First-principles data

| Crystal | Symmetry | System | Method | Remark | Magnetic moment per atom [μB/atom] | expt. |
|---|---|---|---|---|---|---|
| CCd₈Co₄ | Fd-3m | - | PBE | - | 0.13 | - |
| HfNbO₈Ti₂ | Pmmm | +2% biaxial strain in the (100) plane | PBE | - | 0.03 | - |
| MoS₈Sn₃ | R-3m | - | PBEsol | doubtful: differences from other cells or methods may come from unequal k-meshes, smearings or other settings | 0.11 | - |
| Mn2AsCl | P4mm | - | rev-vdW-DF2 | not the ground state | 0.71 | - |
| FMnO | Pnma | -1.5% biaxial strain in the (100) plane | rev-vdW-DF2 | - | 1.33 | - |
| cubic perovskite calcium manganese oxide | - | at 7.5 GPa | PBE | - | 0.00 | - |
| FeO₃Tl | R-3c | -3% biaxial strain in the (10-10) plane | PBE | - | 0.57 | - |
| BiO₆Sc₂Ti | R3 | - | PBEsol | - | 0.09 | - |
| Cr₃HfN₄ | Cmmm | - | PBE | - | 1.02 | - |
| Cr₂Hf₂N₅Zr | R3m | - | TPSS | - | 0.48 | - |
| AgNiO₆Si₂ | C2/c | - | r2SCAN | - | 0.00 | - |
| vanadium trichloride | R-3 | +1% biaxial strain in the (0001) plane | rVV10 | not the ground state | 0.00 | - |
| perovskite gadolinium manganite | - | - | PBE+U | - | 0.60 | - |
| IrLi₄O₆Ru | C2 | +2.4% biaxial strain in the (010) plane, other dimensions held | PBEsol | - | 0.25 | - |
| CoV2RuO6 | R3 | - | LDA | - | 0.30 | - |
| Co₄NbTa | P-3m1 | +2% biaxial strain in the (0001) plane | PW91 | - | 0.37 | - |
| Heusler Co₂FeGe | - | at 10 GPa | PBE | - | 1.36 | Co2FeGe (Fm-3m) at ambient pressure: net moment = 1.44 μB/atom |
| EuHfP₂ | R-3m | at 1.5 GPa | r2SCAN | - | 1.69 | - |
| FePt3Ni2 | P2/m | +1.6% biaxial strain in the (001) plane | PBEsol | - | 0.86 | - |
| vanadium(IV) oxide | Fm-3m | - | LDA | - | 0.33 | - |
| Ge₂SbTe₅V | P3m1 | - | LDA | - | 0.23 | - |
| FePt | R-3m | - | AM05 | - | 1.57 | FePt (L1_0, P4/mmm): saturation moment per atom = 1.7 μB (approximate value, magnetometry) |
| full-Heusler Co₂GeMo | - | - | PBE | - | 0.79 | - |
| Ba2CaIrO6 | Fm-3m | +1.6% uniaxial strain along [001] | r2SCAN | not the ground state | 0.00 | - |